First-principles data

1. a-GaZnO (Ga:Zn = 1:1), Zn atom (bonded to 4 O; 3.37 Å from the defect) at interstitial H (charge +1; as a hydroxyl; nearest metals Ga at 2.2 Å, Zn at 2.4 Å, Zn at 2.5 Å, Zn at 2.6 Å and Ga at 2.7 Å): HSE06 on r2SCAN geometries (remark: such values missed their lab check; a learned potential made the glass) ⁶⁷Zn NQCC (C_Q) 30.5 MHz
2. MoH adsorbed on Si-terminated Mo5Si3(110): RPBE//rev-vdW-DF2 (remark: the same calculation in rev-vdW-DF2 missed its lab check) formation energy from bulk Mo and gaseous H2 0.95 eV
3. electron-impact dissociative attachment of MoHF2 gas forming MoHF and F⁻: r2SCAN-D4//ωB97X-D3(BJ) (remark: not checked against measurements) 0 K thermochemical threshold energy 2.08 eV
4. clean, 2×1-reconstructed (001) face of silicon, band of the bend of SiH bonded to three Si (2 modes per cell) at the reacting site after the step GeH4(g) → GeH3* + H* (at the two atoms of one dimer (bare Si and bare Si)), 2.4 nm² supercell: r2SCAN+rVV10 (remark: not checked against measurements; this method's intensities are noisy on Si and Ge, and weak ones by twofold or more; the product may have lower forms) integrated IR absorption intensity per cell, polarised along the surface normal 0.2 km/mol
5. gaseous AlH2Me, name: dihydrido(methyl)aluminium: ωB97M-V//ωB97X-D3(BJ) Al-centred 3p character of the orbital holding the additional electron in the structurally relaxed anion 74 %, Al-centred 3s character of the orbital holding the additional electron in the structurally relaxed anion 11 %, H-centred 1s character of the orbital holding the additional electron in the structurally relaxed anion 6 %, share of the attached electron's orbital in the relaxed anion not accounted for by the isolated atoms' occupied shells 7 %, √⟨r²⟩ of the excess-electron orbital at the anion's equilibrium structure 2.4 Å
6. TlHg3 (No. 221): DFT (r2SCAN) unit cell dimension a 4.784 Å [experimental value: a = 4.624 Å (diffraction)]
7. gaseous RhCp(NH3)⁻, doublet, rearranged, anion of: ammine(cyclopentadienyl)rhodium: r2SCAN-D4//ωB97X-D3(BJ) (remark: the ion is at best metastable) relative electronic energy of the quartet state (doublet = 0) 0.28 eV
8. amorphous SiO2 film surface with an areal OH density of 4.1/nm², reaction O-H* + HfCp2Cl2 → O-Hf(C5H5)2Cl* + HCl (HfCp2Cl2 = dichlorobis(cyclopentadienyl)hafnium) at a full inhibitor layer of (dimethylamino)trimethylsilane (bound by SiMe3(NMe2) + H* → SiC3H9* + C2H7N; 2.8 per nm²), 1.45 nm² surface unit cell: r2SCAN+rVV10 (remark: not checked against measurements; one patch of a glass that a learned potential made; the slab has a lower form) energy of the adsorbed products relative to the separated reactants 2.25 eV, ΔEr for non-interacting reactants going to non-interacting products 2.18 eV
9. O vacancy in an Mo(110)–a-Al2O3–Mo(110) sandwich containing 6.2 surplus O atoms per nm², N = 8.9×10¹³ cm⁻², 1.2 Å from the electrode's outermost plane at interface 2, site with 1 Al and 3 Mo bonds: hybrid DFT (HSE06) (remark: one site in one model; only its sign was checked against measurements) Δφbn (positive if EWF rises) -0.05 eV
10. anatase-phase TiO2 in which tin replaces 7 of the titanium atoms in 8 formula units, space group P-42m, single quasi-random configuration, relaxed stress-free cell: r2SCAN+rVV10 (remark: not checked against measurements) proportion of the valence band edge derived from oxygen states 0.97, tin character of the conduction-band-edge states 0.51, oxygen character of the conduction-band-edge states 0.47
11. a-In–Ga–Zn–O with cation ratio In:Ga:Zn = 1:1:2, O atom (bonded to 1 In, 1 Ga and 2 Zn; 2.56 Å from the defect) at an O vacancy holding one H (charge -1; as H on metal; the missing O was bonded to 2 In and 2 Zn; nearest metals In at 1.7 Å, Zn at 1.9 Å, Zn at 2.0 Å, Zn at 2.6 Å and Zn at 3.3 Å): DFT (r2SCAN) (remark: not checked against measurements; a learned potential made the glass; it may ionize in a larger cell; metals trap two of the electrons, and in HSE06 such forms are almost never as stable as charge +1; includes a lasting rearrangement of the glass; without the cell's charged background, about 0.2 eV higher per unit of positive charge; with the core hole its sign may differ) O 1s BE shift (initial state only) vs. mean O BE of the defect-free film 0.03 eV, initial-state contribution to the O 1s binding energy shift, referenced to the same atom with no defect present 0.60 eV
12. formation of CH4 and SiF3(ONH2) from SiF3(CH3) and NH2OH in aqueous solution, 1 mol dm⁻³ in pure water, undissociated forms, no explicit solvent: r2SCAN-D4/SMD//B3LYP-D4 (remark: checked against only a few measurements) Gibbs free energy change for the reaction at 25 °C -69.3 kJ/mol
13. the reaction hfac* + NH3* → Hhfac* + NH2* on Ru(0001), Hhfac: hexafluoroacetylacetone (enol), hfac: hexafluoroacetylacetonate: harmonic transition-state theory on optB88-vdW//rev-vdW-DF2 (remark: the same calculation in rev-vdW-DF2 missed its lab check on barriers; a lower minimum lies just before the saddle) log10 of the forward rate constant in s⁻¹ at 200 °C, per site at unit coverages 3.6, log10 of the forward rate constant in s⁻¹ at 300 °C, per site at unit coverages 5.0, log10 of the forward rate constant in s⁻¹ at 400 °C, per site at unit coverages 6.0
14. bond cleavage in CH3CH2C* yielding CH3CHC* + H* on ε-TaN(10-11) terminated by N atoms: optB88-vdW//rev-vdW-DF2 (remark: not checked against measurements) reaction energy with each species adsorbed separately -0.43 eV
15. the reaction RhCp(CO)2* + O* → RhCp(CO)* + CO2* on Rh(111) precovered with 5.1 O per nm², 1.57 nm² cell: r2SCAN+rVV10//rev-vdW-DF2 (remark: the same calculation in rev-vdW-DF2 missed its lab check on clean surfaces' barriers; the barrier may be too high, as the path starts above the reactants' lowest state; the slab's lower magnetic state isn't used; the clean surface's cell may differ in width) transition-state energy relative to that on the clean surface, both referenced to the gas phase 1.02 eV
16. bare Cu(111), reaction Ru(tmm)(CO)3 → Ru(tmm)(CO)2* + CO* (Ru(tmm)(CO)3 = tricarbonyl(trimethylenemethane)ruthenium) at a full inhibitor layer of aniline (bound by aniline → C6H6N* + ½ H2; 5.4 per nm²), 1.48 nm² cell, gas at 10 Pa: transition-state theory on rev-vdW-DF2//r2SCAN+rVV10 (remark: not checked against measurements; a higher saddle may lie on the way; a surface atom is drawn up, over an unknown barrier; an unconfirmed saddle; the product can fall back, so it assumes a further step that takes 1 s; with estimated vibrations) log10 of the net rate per site in s⁻¹ at 150 °C, for this reaction in the absence of competing ones -33.5, log10 of the net rate per site in s⁻¹ at 250 °C, for this reaction in the absence of competing ones -29.6, log10 of the net rate per site in s⁻¹ at 350 °C, for this reaction in the absence of competing ones -27.0